Computed values

cubic Si5Sn3 (space group P-43m, cubic) / PET-OMat-S (machine-learned potential) / volume per atom 25.8 Å³ per atom
tetragonal N3W4 (space group I4/mmm, tetragonal), at 2 GPa / r²SCAN / volume per atom 11.1 Å³ per atom
monoclinic AsIn3P2 (space group Cc, monoclinic), +1% uniaxial strain along [001] / PET-OMat-S+D3(BJ) (machine-learned potential) / volume per atom 26.6 Å³ per atom
orthorhombic AlLaRu (space group Imma, orthorhombic), +1.5% biaxial strain in the (001) plane / PET-MAD-S 1.6 (machine-learned potential) / volume per atom 20.6 Å³ per atom
trigonal As2Ge2Te5 (space group P-3m1, trigonal), P-3m1 order with 29% unlike pairs / rev-vdW-DF2 / volume per atom 27.6 Å³ per atom
MgGeO3 (space group C2/m), -1.5% biaxial strain in the (001) plane / SevenNet-l3i5 (machine-learned potential) / volume per atom 10.4 Å³ per atom; vs lab value: unstrained MgGeO3 (C2/c): volume 10.88 Å³/atom (293 K, diffraction)
cubic GeTi (space group F-43m, cubic) / CHGNet 0.3.0 (machine-learned potential) / volume per atom 26.0 Å³ per atom
orthorhombic FeNbO2Se2 (space group Cmmm, orthorhombic) / GGA-PBEsol (remark: not the ground state) / volume per atom 15.6 Å³ per atom
cubic I3NaPb (space group Pm-3m, cubic) / MS2 / volume per atom 49.3 Å³ per atom
tetragonal HgTe2Zn (space group P-4m2, tetragonal), +1% biaxial strain in the (001) plane / DFT-LDA / volume per atom 30.9 Å³ per atom
Ti4CrN5 (space group R-3m), at 12 GPa / GGA-PBE / volume per atom 9.0 Å³ per atom
orthorhombic OSV (space group Cmmm, orthorhombic) / GGA-PBE / volume per atom 13.4 Å³ per atom